Simulation summary

When δ-AuSn (P6$_3$/mmc, no. 194) is calculated with r2SCAN, the volume per atom is 23.0 A^3/atom. When AuSn (P63/mmc) is measured, the volume is 22.35 Å³/atom (diffraction).

When GeO$_4$Ti (P$\bar{4}$2$_1$m, no. 113) (-2.25% biaxial (001) strain at constant perpendicular cell length) is calculated with PBE, the energy difference ΔE with respect to the unstrained lattice is 15.72 meV per atom and the average of the two in-plane principal stresses (tension taken as positive) is -11.05 GPa.

When H$_2$MoO$_6$Pb (R$\bar{3}$, no. 148) is calculated with PBE, the formation enthalpy is -1.03 eV atom⁻¹.

We ran PBE on CN$_3$TaW$_3$ (P3m1, no. 156) and found that its DOS near E$_F$ (about ±0.2 eV) is 0.393 states/eV per atom.

We ran r2SCAN on TaGeSi (I4mm) (+1.5% biaxial strain in the (001) plane) and found that its DOS near E$_F$ (about ±0.2 eV) is 0.276 states/eV per atom and its ⟨v$_F$⟩ is 8.132 10⁵ m/s.

We ran PET-OMAD-S (machine-learned potential) on CoNiSi$_4$ (R$\bar{3}$m, no. 166) and found that its volume per atom is 12.7 A^3/atom.

We ran PBEsol on BClN$_2$Na$_4$ (P4/mmm, no. 123) and found that its volume per atom is 25.8 A^3/atom.

When MgSe$_2$Sn (P4mm, no. 99) is calculated with rev-vdW-DF2 (remark: without LO-TO splitting), the highest optical phonon frequency at Γ is 282 cm-1.

We ran r2SCAN on O$_2$SnZn (Imma, no. 74) and found that its computed band gap E$_g$ is 1.73 eV.

We ran PBE on CaO$_6$PbTi$_2$ (Pmm2, no. 25) (under 2.5 GPa) and found that its volume per atom is 13.0 A^3/atom.

We ran LDA on CMo$_2$N$_2$Nb (P3m1, no. 156) and found that its DOS near E$_F$ (about ±0.2 eV) is 0.327 states/eV per atom.

We ran PBEsol on δ-Ga$_3$Ni$_5$ (under uniaxial strain of +1% in the [001] direction) and found that its DOS near E$_F$ (about ±0.2 eV) is 0.485 states/eV per atom, its energy difference ΔE with respect to the unstrained lattice is 0.562 meV per atom and its uniaxial stress (tension positive) is 1.560 GPa.

When O$_6$Pb$_2$TiZr (P4/mmm, no. 123) is calculated with MACE-MPA-0 (machine-learned potential), the volume per atom is 13.7 A^3/atom.

We ran r²SCAN+rVV10 on ScBiRu2O6 (R3) and found that its DOS near E$_F$ (about ±0.2 eV) is 0.423 states/eV per atom, its spin polarization near E$_F$ is -93.78 % and its largest local magnetic moment (spin contribution) is 0.619 μ_B.

When c-BN is calculated with PBEsol, the volume per atom is 5.9 A^3/atom. Measurements on it find a volume of 5.91 Å³/atom (diffraction).

We ran r2SCAN on BiKO$_6$Sn$_2$ (Fm$\bar{3}$m, no. 225) and found that its formation enthalpy is -1.55 eV atom⁻¹.

We ran PW91 on a 2D sheet of GeI$_4$Mg (using the CdGeI$_4$ cell parameters) and found that its electron affinity is 3.44 eV.

When BRe$_3$ (Cmcm, no. 63) (under uniaxial strain of -1.6% in the [100] direction) is calculated with PET-OMat-S (machine-learned potential), the energy difference ΔE with respect to the unstrained lattice is 3.481 meV per atom and the uniaxial stress (tension positive) is -5.637 GPa.

We ran AM05 on C$_4$GeSn$_5$ (R3m, no. 160) (under 10 GPa) and found that its volume per atom is 16.8 A^3/atom.

When AgHF2 (R-3m) is calculated with PBE+D4, the formation enthalpy is -1.27 eV atom⁻¹.

When CuSn$_4$ (Ccce, no. 68) is calculated with SCAN, the DOS near E$_F$ (about ±0.2 eV) is 0.393 states/eV per atom.

We ran PBEsol on CuN$_2$RbTi (P$\bar{4}$m2, no. 115) and found that its orientationally averaged effective hole mass (harmonic average) is 1.392 m₀.

When tetragonal O$_3$SrTi (I4/mcm, no. 140) (-2.4% (001) biaxial strain) is calculated with PBE, the energy difference ΔE with respect to the unstrained lattice is 14.24 meV per atom and the average of the two in-plane principal stresses (tension taken as positive) is -7.717 GPa.

We ran PBEsol on LiNbO3-type O$_3$SnZn (R3c, no. 161) (under uniaxial strain of +1% in the [11$\bar{2}$0] direction) and found that its electron effective mass m* is 0.18 m₀.